With GW (G₀W₀@PBE), we obtain for 2H-CuScO2 (P63/mmc) a theoretical direct gap E$_g$,dir of 3.590 eV. Experiment gives CuScO2 (3-layer polytype, R-3m) an optical gap of 3.88 eV (powder, UV-vis absorption spectra).

Calculations on RbPbI$_2$Br (P4/mmm, tetragonal) with PBE0@PBE yield a theoretical direct gap E$_g$,dir of 2.737 eV.

With PBEsol0, we obtain for Sn$_2$Ge$_2$STe$_3$ (Cm, monoclinic) ((010) biaxial strain, ε = +1%) a theoretical direct gap E$_g$,dir of 1.406 eV.

Calculations on Cd$_2$MgS$_2$Se (Imm2, orthorhombic) with PBEsol yield a theoretical direct gap E$_g$,dir of 1.476 eV.

Calculations on CuAu-ordered GaAlAs$_2$ with GW (G₀W₀@LDA) yield a theoretical direct gap E$_g$,dir of 1.273 eV.

With PBE, we obtain for half-Heusler ScPtSb a theoretical direct gap E$_g$,dir of 0.696 eV.

Calculations on M'-YTaO4 (P2/c) (+1.6% uniaxial strain along [100]) with HSE06@PBE yield a theoretical direct gap E$_g$,dir of 6.266 eV. Experiment gives unstrained YTaO4 (C2/c) an optical gap of 5.0 eV (single crystal, absorption edge from Tauc plots of polarized transmittance).

With PBEsol, we obtain for LaInSeTe (R3m, rhombohedral) (cell parameters taken from LaInSTe) a theoretical direct gap E$_g$,dir of 1.198 eV.

With PBE, we obtain for Ca$_3$Zn$_6$As$_3$BiP$_2$ (P31m, trigonal) a theoretical direct gap E$_g$,dir of 0.317 eV.

With B3LYP, we obtain for TiPtSi (F-43m, cubic) (uniaxially strained by -1% along [001]) a theoretical direct gap E$_g$,dir of 2.941 eV.

Calculations on PbCdSe$_2$ (P3m1, trigonal) with HSE06@PBE yield a theoretical direct gap E$_g$,dir of 2.216 eV.

Calculations on wurtzite ZnO (P63mc) (+1% uniaxial strain along [11-20]) with PBEsol yield a theoretical direct gap E$_g$,dir of 0.630 eV. Measurements on unstrained ZnO (P63mc) find a band gap of 3.24 eV (powder, diffuse reflectance).